Calculated properties

At the PBE level, Cu3In2AlO6 (C2/m) (+2% biaxial strain in the (001) plane) shows a conduction-band effective mass of 0.50 mₑ.

At the PBEsol level, monoclinic ordered Hf0.5Zr0.5O2 (Pc) ((001)-plane biaxial strain: +1.6%) shows a conduction-band effective mass of 2.32 mₑ.

At the PBE+U+D3(BJ) level, hexagonal ordered W0.5Mo0.5Se2 (P-6m2) (constrained to the WMoS4 lattice) shows a computed lowest direct band-gap energy E_dir of 1.253 eV. As measured, unstrained W0.5Mo0.5Se2 (alloy, P63/mmc) has a smallest direct gap of 1.56 eV (optical absorption at room temperature).

According to PBEsol, cubic Eu2PtAu (Fm-3m) has an a-axis length of 7.150 Å, a calculated density of 12.65 g/cm^3, an average nearest-neighbor distance of 3.096 Å, a shortest Au nearest-neighbour distance of 3.096 Å and a largest Au–ligand distance in the first coordination shell of 3.096 Å.

According to PBE+D3(BJ), rhombohedral InGaSSe (R3m) ((0001)-plane biaxial strain: -0.8%) has a volume per atom of 25 Å3/atom.

According to r2SCAN, orthorhombic ordered NbAs0.5P0.5 (Imm2) (+0.75% [001] uniaxial strain) (remark: doubtful) has a density of states N(E) averaged over approximately EF ± 0.2 eV of 0.159 states/eV per atom.

According to PW91, monoclinic Cu7In3 (C2) (-2% [010] uniaxial strain) has a computed band gap Eg of 0.0 eV.

According to PBEsol, orthorhombic HfCoPtSi2 (Cmme) has a volume per atom of 14 Å3/atom.

According to rigid-ion Morse (force field), Mg2SnSiO6 (R3) has a volume per atom of 10 Å3/atom.

At the PBE level, c-Si (at 1.5 GPa) shows a polycrystalline shear modulus in the Voigt-Reuss-Hill approximation of 64.33 GPa, a Young's modulus E in the Hill approximation of 157.7 GPa, a c11 of 161.3 GPa, a c12 of 62.94 GPa and a c44 of 77.01 GPa. Experiment gives Si (Fd-3m) a shear modulus of 66.6 GPa (isotropic aggregate from single-crystal data). Experiment gives Si (Fd-3m) at ambient pressure a Young's modulus of 161 GPa (polycrystal, approximate value), a C11 of 165.7 GPa (single crystal, 298 K, adiabatic) and a C44 of 80 GPa (single crystal, 300 K). Experiment gives Si (cubic, Fd-3m) at ambient pressure a C12 of 64 GPa (single crystal, 298 K).

According to MACE-MPA-0 (machine-learned potential), tetragonal Hf2ZrNbO8 (P-4m2) has a volume per atom of 11 Å3/atom.

According to PET-OMat-S (machine-learned potential), CsC8 (P6/mmm) has a volume per atom of 15 Å3/atom.

At the rev-vdW-DF2 level, tetragonal In2AlAs3 (I-4m2) (-3% [110] uniaxial strain) shows a lowest zone-center optical phonon frequency (negative if imaginary) of 43.90 1/cm.

According to revPBE, delafossite PtCoO2 ((11-20)-plane biaxial strain: -0.75%) (remark: doubtful) has a density of states N(E) averaged over approximately EF ± 0.2 eV of 0.152 states/eV per atom.

According to rev-vdW-DF2, GaBNSb (P3m1) has a computed band gap Eg of 0.0 eV.

According to SevenNet-0 (machine-learned potential), AuLaTe2 (R-3m) has a ΔHf of -0.9 eV per atom.

According to r2SCAN, cubic AgGa (Pm-3m) has a volume per atom of 17 Å3/atom. In experiments on AgGa (Pm-3m), the volume is 15.94 Å³/atom (diffraction).

At the PBEsol level, hexagonal Mn6AlBSb (P-6) shows a net spin moment of 1.0 μ_B/atom.

According to PET-OMAD-S (machine-learned potential), orthorhombic TlBr has a volume per atom of 32 Å3/atom. As measured, TlBr (Pm-3m) has a volume of 31.52 Å³/atom (diffraction).

According to PBE+D3(BJ), Bi2SbTe3 (P3m1) (+2% biaxial strain in the (0001) plane, other dimensions held) has a total energy per atom referenced to zero strain of 7.752 meV atom⁻¹ and a mean in-plane stress σ∥ (positive = tensile) of 1.821 GPa.

At the PET-OMat-S (machine-learned potential) level, rhombohedral PbHg6S7 (R3m) (remark: without LO-TO splitting) shows a highest phonon wavenumber at q = 0 (without LO–TO splitting) of 262 1/cm.

According to PBEsol, stishovite (SiO2) (P42/mnm) has a structural energy difference relative to the P6322 form of -99.44 meV atom⁻¹.

According to PBEsol, trigonal GaAlNAs (P3m1) has a density of states N(E) averaged over approximately EF ± 0.2 eV of 0.092 states/eV per atom.

At the PBE+D3(BJ) level, hexagonal ordered W0.25Mo0.75S2 (P63/mmc) shows a calculated density of 5.822 g/cm^3, an average nearest-neighbor distance of 2.399 Å, an a-axis length of 6.300 Å and a c-axis length of 12.08 Å.

At the PBEsol level, trigonal CaZn3S3Se (P3m1) (remark: without LO-TO splitting) shows a highest phonon wavenumber at q = 0 (without LO–TO splitting) of 364 1/cm.

According to PBEsol, Ti2SiGe (Pmmm) (+0.75% biaxial strain in the (001) plane) has a density of states N(E) averaged over approximately EF ± 0.2 eV of 0.572 states/eV per atom and a mean in-plane stress σ∥ (positive = tensile) of 1.817 GPa.

At the LDA level, orthorhombic Ir2NiSi6 (Immm) shows a calculated density of 7.865 g/cm^3, an average nearest-neighbor distance of 2.361 Å, an a-axis length of 3.915 Å, a unit-cell parameter b of 5.587 Å, a c-axis length of 11.81 Å and an average nearest-neighbor distance at the 8-coordinate Ir site of 2.444 Å.

According to PBE, tetragonal Ba2HfZrO6 (P4/mmm) ((110)-plane biaxial strain: -0.8%) has a conduction-band effective mass of 0.51 mₑ.

According to PET-MAD-S 1.6 (machine-learned potential), orthorhombic Ga3Sc2Sb5 (Imm2) (remark: without LO-TO splitting) has a highest phonon wavenumber at q = 0 (without LO–TO splitting) of 246 1/cm.

At the PBEsol level, trigonal ordered CrS0.5Se0.5 (P3m1) shows a density of states N(E) averaged over approximately EF ± 0.2 eV of 0.589 states/eV per atom, an average band velocity magnitude at EF of 3.143 10⁵ m/s, a spin polarisation near the Fermi level of 94.44 % and a highest spin magnetic moment among all atomic sites of 3.616 μ_B.

At the PBEsol level, monoclinic InGaO3 (C2/m) shows a ΔHf of -1.7 eV per atom.

At the PBE+D3(BJ) level, beta-GaSe (P63/mmc) shows a hole effective mass (harmonic mean over directions) of 0.215 mₑ. Experimentally, it has a hole mass of 0.8 m_e (hexagonal, in the basal plane).